{"compound": "(001) Cu2Rh surface", "space_group": "I4/mmm, no. 139", "system": "21.8-Å-thick slab", "method": "DFT-PBE", "work function [eV]": 4.52}
{"compound": "monoclinic AlNbO4", "space_group": "C2/m", "method": "DFT-PBEsol", "unit cell dimension a [Å]": 12.15, "lattice constant b [Å]": 3.765, "lattice parameter c [Å]": 6.470, "ρ [g/cm^3]": 4.333, "mean NN distance [Å]": 1.861, "lattice parameter β (conventional cell) [degrees]": 107.8, "observed": "a = 12.156, b = 3.735, c = 6.489 Å (X-ray powder diffraction, on the paper's own axes)"}
{"compound": "NiRuSi4", "space_group": "P4/mmm, no. 123", "system": "Mn substituting for Ru, 1 of 4 replaced", "method": "DFT-PBE", "mean density of states in a window of roughly ±0.4 eV centred on E_F [states/eV per atom]": 0.422, "electron spin polarization in an energy window around E_F [%]": -11.28, "total magnetization of the cell [Bohr magnetons]": 1.161, "largest atomic spin magnetic moment [Bohr magnetons]": 1.104}
{"compound": "(110) ZnBaF4 surface", "space_group": "Cmc2_1, no. 36", "system": "8.0-Å-thick slab", "method": "RPBE", "ionization energy [eV]": 5.98}
{"compound": "ordered Hf0.5Ti0.5O2", "space_group": "I4_1/a, no. 88", "method": "DFT-PBEsol", "mean electronic dielectric constant ε_∞": 5.859, "orientationally averaged refractive index in the long-wavelength limit": 2.421, "extraordinary minus ordinary refractive index": -0.195, "observed": "Hf0.5Ti0.5O2 (orthorhombic, Pbcn): refractive index = 2.2 (film, at 550 nm, annealed, XPS Hf:Ti 0.38:0.62)"}
{"compound": "(11-20) Ga2NAs surface", "space_group": "R3m, no. 160", "system": "5.5-Å-thick slab", "method": "DFT-PBE", "mean NN distance [Å]": 2.065, "separation of the film's two opposite outermost atomic planes [Å]": 4.591, "shortest interatomic distance d_min [Å]": 1.889}
{"compound": "MoPb2", "space_group": "P6222", "system": "(0001) surface, 5.0 Å film", "method": "DFT (LDA)", "remark": "doubtful: it includes the strain energy of another functional's geometry", "γ_surf [J/m^2]": 0.35}
{"compound": "TiHfN", "space_group": "Cmmm, no. 65", "method": "DFT-PBEsol", "lowest optical phonon frequency at Γ (imaginary shown as negative) [1/cm]": 59.55}
{"compound": "(10-10) wurtzite AlP surface", "space_group": "P6_3mc, no. 186", "system": "16.7-Å-thick slab", "method": "PET-OMAD-S (machine-learned potential)", "γ_surf [J/m^2]": 0.90}
{"compound": "(001) ordered Zr0.5Hf0.5O2 surface", "space_group": "P2/c, no. 13", "system": "10.6-Å-thick slab", "method": "HSE06@PBE", "calculated E_g (direct) [eV]": 5.315}
{"compound": "diamond cubic Si", "space_group": "Fd-3m", "system": "(001) surface, 16.3 Å film, hydrogen-capped", "method": "DFT-PBEsol", "calculated bandgap energy [eV]": 0.80, "observed": "bulk Si (Fd-3m): band gap = 1.1 eV (bulk)"}
{"compound": "fluorite-type PtAl2", "space_group": "Fm-3m", "system": "neutral Al vacancy, 48-atom cell, Al-rich", "method": "MACE-MPA-0 (machine-learned potential)", "formation energy E_f [eV]": 2.19}